First-principles data

* Hf3Nb5Ru4 in I4/mmm, -1% uniaxial strain along [001]: r²SCAN (remark: without LO-TO splitting) highest Γ-point phonon frequency 234 cm-1
* rhombohedral Ti₂CSb in R3̄m: PBEsol bulk modulus B 141 GPa
* trigonal WSnS₂Se₂ in P3̄m1: r2SCAN+rVV10 ΔH_f -0.41 eV per atom
* tetragonal Cs₂SCl₄Br₂ in I4/mmm: WC (remark: without LO-TO splitting) highest Γ-point phonon frequency 345 cm-1
* tetragonal SrPdRuGe₂ in I4̄m2: HISS volume per atom 19.0 Å3/atom
* tetragonal MgCoGe in P4/nmm, +0.75% biaxial strain in the (001) plane: HSE06 lowest optical-branch frequency at the BZ center (negative for an imaginary mode) 148.6 cm-1
* monoclinic Cs₂CaCd₂S₄ in C2/m: PET-MAD-S 1.6 (machine-learned potential) ΔH_f -1.43 eV per atom
* tetragonal Y₄Au₃Li in P4/mmm, +1.2% biaxial strain in the (001) plane: LDA volume per atom 22.5 Å3/atom
* tetragonal calcium wolframate, +3.38% shear strain between [110] and [001]: PBEsol ΔE vs. the undeformed cell 1.332 meV atom⁻¹, shearing stress (τ) 0.971 GPa
* tetragonal vanadium(II) oxide in P4/nmm, +2.25% shear strain between [100] and [001]: LDA computed bandgap 0.00 eV
* rhombohedral Ir₂NiAg₂ in R3̄m: r²SCAN (remark: without LO-TO splitting) highest Γ-point phonon frequency 228 cm-1
* cubic Ba₃ZnO in Pm3̄m: HSE06 computed bandgap 0.00 eV
* trigonal NaGeAs in P3m1: PBEsol on HSE06 bands + spin-orbit coupling one-third of the trace of the electron mobility tensor at 300 K 277.4 cm2/V·s, electron mobility in the ab plane at 300 K 325.9 cm2/V·s, c-axis component of the electron mobility tensor at 300 K 180.3 cm2/V·s, μ_h (300 K, directional average) 50.12 cm2/V·s, basal-plane hole mobility at 300 K 8.510 cm2/V·s, μ_h along c at 300 K 133.3 cm2/V·s
* BaMgBiF in P4/nmm, -1% biaxial strain in the (001) plane: HSE06 computed bandgap 1.53 eV [experiment: unstrained BaMgBiF (LaOAgS-type (1111) tetragonal, P4/nmm): band gap = 0.9 eV (powder, diffuse reflectance)]
* TaAgAl2 in P4/mmm: rSCAN near-Fermi-level density of states (DOS, window half-width ≈ 0.2 eV) 0.243 states/eV per atom, Fermi velocity averaged over the Fermi surface 6.391 10⁵ m/s
* SrMg2H6 in P4/mmm, at 16 GPa: HSE06 volume per atom 10.0 Å3/atom
* tetragonal AgCuCdSiTe₄ in I4̄, +1% biaxial strain in the (110) plane: SevenNet-l3i5 (machine-learned potential) ΔE vs. the undeformed cell 1.175 meV atom⁻¹, average in-plane stress (tensile positive) 0.622 GPa
* monoclinic GdSiO in C2/m, -2% uniaxial strain along [11-20]: r2SCANh maximum site-projected spin moment 6.933 Bohr magnetons, ΔE vs. the undeformed cell 3.946 meV atom⁻¹, axial stress under uniaxial loading (tensile positive) -3.562 GPa
* cubic Sr₂LaFeO₆ in Fm3̄m: PBEsol+U (remark: not the ground state; doubtful) m_e* 0.28 m_0
* InAl4P4As in R3m, -1% uniaxial strain along [1-100]: AM05 computed bandgap 1.08 eV
* ScGaAl2N4 in Cmmm, at 12 GPa: r²SCAN (remark: without LO-TO splitting) highest Γ-point phonon frequency 806 cm-1
* monoclinic BaAu₂SiSe₂Te₂ in C2: r2SCAN+D3(BJ)-ATM volume per atom 30.1 Å3/atom
* cubic MgTiCuZn in F4̄3m, at 20 GPa: HSE06 volume per atom 13.2 Å3/atom
* Ta5Bi in Cmmm: r²SCAN volume per atom 18.9 Å3/atom
* orthorhombic HfTi₃N₄ in Pmmm: r²SCAN ΔH_f -1.97 eV per atom
* tetragonal YAu₂ in I4/mmm: PBEsol volume per atom 20.2 Å3/atom
* WMo3S8 in P-6m2: rVV10 bulk modulus B 58 GPa
* tetragonal B₃N₂P in I4̄m2, at 10 GPa: PET-OMat-S (machine-learned potential) average lattice thermal conductivity at 300 K 216.1 W m⁻¹ K⁻¹, κ_ph(300 K) perpendicular to the c axis 250.8 W m⁻¹ K⁻¹, isotropic average of the lattice thermal conductivity tensor at 300 K in the absence of isotopic disorder 239.5 W m⁻¹ K⁻¹
* rhombohedral In₂Ga₃As₃Bi₂ in R3m: PET-OMat-S (machine-learned potential) volume per atom 30.0 Å3/atom
* MoRuCu in I4mm, on the lattice of TaRuCu: r2SCAN+SOC near-Fermi-level density of states (DOS, window half-width ≈ 0.2 eV) 1.155 states/eV per atom, Fermi velocity averaged over the Fermi surface 2.140 10⁵ m/s
* rhombohedral KFeF₆ in R3̄m: PBEsol volume per atom 14.3 Å3/atom
* orthorhombic dibarium stannate in Fddd: r2SCANh volume per atom 20.1 Å3/atom [experiment: Ba2SnO4 (I4/mmm): volume = 16.17 Å³/atom (diffraction)]